MACE-MPA-0 (machine-learned potential) predicts that Hf₂ZrGeO₈ in No. 121 has a ΔHf of -3.19 eV/atom.
PET-OMat-S (machine-learned potential) gives Ge₅Si in No. 156 a minimum optical phonon frequency ω_min at the Γ point (imaginary modes negative) of 55.23 cm⁻¹.
GGA-PBEsol gives cubic barium lead oxide in No. 221 (remark: doubtful) a near-Fermi-level density of states (DOS, window half-width ≈ 0.2 eV) of 0.138 states/eV per atom.
GGA-PBEsol predicts that SnSiC₂ in No. 115 (biaxially strained by -1.5% in the (110) plane) has a minimum optical phonon frequency ω_min at the Γ point (imaginary modes negative) of 231.9 cm⁻¹.
SevenNet-l3i5+D3(BJ) (machine-learned potential) gives Bi₂Sb₂Se₃Te₃ in No. 160 (+2% [11̄00] uniaxial strain) a strain energy of 1.337 meV per atom and a uniaxial stress (+ tensile, − compressive) of 0.734 GPa.
GGA-PBEsol gives NiAs-type AuSn (pressure: 4 GPa) a V/N of 21.7 A^3/atom. In the lab, AuSn (P63/mmc) at ambient pressure shows a volume of 22.35 Å³/atom (diffraction).
GFN1-xTB (tight binding) predicts that Ge7SiC8 in P3m1 (-0.8% biaxial strain in the (0001) plane) has a V/N of 13.0 A^3/atom.
DFT-LDA predicts that PtNi₇Ge₇Si in No. 8 has a near-Fermi-level density of states (DOS, window half-width ≈ 0.4 eV) of 0.305 states/eV per atom.
GGA-PBE gives Au₄PbBi in No. 216 (biaxially strained by -0.8% in the (001) plane) (remark: doubtful) a strain energy of 0.131 meV per atom.
GGA-PBE predicts that Ti₄Si₃Ge in No. 69 has a near-Fermi-level density of states (DOS, window half-width ≈ 0.4 eV) of 0.635 states/eV per atom.
vdW-DF-C09 gives NbWS₄ in No. 187 (biaxially strained by -0.8% in the (0001) plane) a near-Fermi-level density of states (DOS, window half-width ≈ 0.2 eV) of 0.423 states/eV per atom, a strain energy of 1.957 meV per atom and a mean biaxial stress (tension positive) of -2.311 GPa.
BLYP predicts that CuV2O6 in C2/m (remark: doubtful) has an average electron effective mass of 5.21 m_e.
PET-OMat-S (machine-learned potential) predicts that NiAl2 in P21/m has a V/N of 13.6 A^3/atom.
DFT-LDA gives Sb₄AlGaN₃P₃ in No. 156 (in the In₄AlGaN₃P₃ lattice) a near-Fermi-level density of states (DOS, window half-width ≈ 0.4 eV) of 0.305 states/eV per atom.
GGA-PBEsol predicts that Hg4SSe3 in Cm (on the lattice of Cd4SSe3) has a mean NN distance of 2.578 Å and a ⟨d⟩ from the Hg site to its 4 NNs of 2.603 Å.
GW (G₀W₀@PBE) predicts that SnSiO₄ in No. 65 (-0.5% [001] uniaxial strain) has a calculated band gap of 3.72 eV.
GGA-PBEsol gives HfSnSi2O8 in Pm (+1% biaxial strain in the (001) plane) a first-shell Si bond distance (max.) of 1.923 Å and a lattice strain Δd/d0 of the (001) planes of -1.069 %.
GGA-PBEsol predicts that beta-trisilicon tetranitride (-0.75% [0001] uniaxial strain) has a calculated band gap of 4.34 eV. Measurements on unstrained Si3N4 (amorphous) find a band gap of 5.0 eV (approximate value).
DFT-LDA predicts that beta-H₂CoO₂ (biaxially strained by -1.5% in the (0001) plane) has a spin polarisation of the electronic states near the Fermi level of -99.94 % and a highest spin moment of any atom of 2.551 μ_B.
GGA-PBE gives Ti2CN in Cmmm (+1.5% shear strain between [100] and [010]) a calculated band gap of 0.00 eV.
MACE-MPA-0 (machine-learned potential) predicts that Mo₂Ru₅Co in No. 38 (biaxially strained by +1% in the (010) plane) has a V/N of 14.2 A^3/atom.
r2SCAN meta-GGA predicts that AgNiCu2 in Cm (remark: doubtful: it includes the strain energy of another functional's geometry) has a ΔHf of 0.17 eV/atom.
GGA-PBE gives rock-salt gallium mononitride in No. 225 (biaxially strained by -1.5% in the (001) plane) (remark: without LO-TO splitting) a top zone-centre optical mode of 281 cm⁻¹. Measurements on unstrained GaN (F-43m) find a highest zone-centre phonon of 552 cm⁻¹.
rVV10 predicts that Ge₂SSe in No. 31 (pressure: 4.5 GPa) has a length of lattice vector a of 3.792 Å, a lattice parameter b of 10.55 Å, a cell parameter along the c axis of 4.215 Å, a ρ of 5.047 g/cc, a mean NN distance of 2.515 Å and a shortest S nearest-neighbour distance of 2.449 Å.